Simulation summary

| compound | space group | theory | result | experiment |
|---|---|---|---|---|
| cubic GaAgTl2F6 | No. 225 | an optimally tuned hybrid (PBE-based) | tuned share of exact exchange at short range 46.6 %; spread of the Wannier function that it's tuned on 0.85 Å² | - |
| rhombohedral Pb3CaCl8 | No. 166 | HSE06+D3 | volume 29.1 Å³/atom | - |
| CuH4BO4Cl | P4/n | r²SCAN+rVV10 | density 2.84 g/cm³; energy above competing phases -1 meV/atom; cohesive energy 4.33 eV/atom | density = 2.8 g/cm³ (bandylite) |
| HfMoTe2S2 | P3m1 | r²SCAN, from the Fermi surface | mean plasma frequency 0.36 eV | - |
| rhombohedral ULiF6 | No. 148 | r²SCAN+rVV10 | bulk modulus 25 GPa | - |
| tetragonal GeO2 | No. 82 | GGA-PBE | volume 24.4 Å³/atom | GeO2 (P42/mnm): volume = 9.21 Å³/atom (diffraction) |
| TbAu2Al2 | P4/nmm | r²SCAN | density 10.37 g/cm³; energy above competing phases -41 meV/atom; states at Fermi level 0.43 per eV per atom | - |
| rock-salt SrTe | - | r²SCAN | calculated least direct gap 2.91 eV | smallest direct gap = 3.6 eV (optical spectroscopy) |
| rock-salt MnS | - | r²SCAN | calculated band gap 1.71 eV | - |
| tetragonal TiZnBi2O6 | No. 99 | HSE06+D3 | calculated band gap 2.98 eV | - |
| monoclinic SbAsTe2I2 | No. 8 | r²SCAN+rVV10 | volume 33.8 Å³/atom | - |
| rhombohedral Pt2PdTe4 | No. 166 | r²SCAN+rVV10 | net magnetic moment 0.00 μB/atom | - |